First-principles data

NaMnSb in P4/nmm, -1.5% uniaxial strain along [100]
functional: DFT-HSE06
calculated bandgap: 1.64 eV

MnCoB in Ima2
functional: DFT-HSE06
calculated bandgap: 0.00 eV

Al3Ga in Pm-3m
functional: DFT-HSE06
calculated bandgap: 0.00 eV

AuBa2InO4 in No. 123
functional: DFT-HSE06
calculated bandgap: 2.80 eV

GeLi2O3 in No. 36, keeping the Li2SiO3 lattice
functional: PBEsol+D3(BJ)
calculated bandgap: 3.93 eV
experiment: unstrained GeLi2O3 (Cmc21): optical gap 6.0 eV

AgAl3As2Se2 in No. 115
functional: PBEsol0
calculated bandgap: 2.63 eV

GePtTi in No. 194
functional: DFT-HSE06
calculated bandgap: 0.00 eV

BMg3N3 in No. 123, biaxial ε∥ = +3%, (001) plane
functional: DFT-r2SCAN
calculated bandgap: 0.39 eV